DFT results

When Ba2InSbSe5 (Cmc21) is measured, the band gap is 1.92 eV (powder).
Q: What does PBEsol give for orthorhombic Ba2InSbSe5 (space group Cmc21)?
A: The calculated band gap is 0.72 eV.

In the lab, CdIn2S4 (Fd-3m) shows a band gap of 2.35 eV (single crystal, room-temperature optical absorption).
Task: estimate the PBE0 result for cadmoindite (cadmium indium sulfide).
Answer: calculated band gap 2.91 eV

Experimentally, SnO2 (P42/mnm) has a band gap of 3.5 eV (rutile).
Task: estimate the HSE06 result for rutile stannic oxide.
Answer: calculated band gap 2.94 eV

Q: What does optB88-vdW give for monoclinic Mo2S3 (dimolybdenum trisulfide) (space group P21/m)?
A: The calculated band gap is 0.00 eV.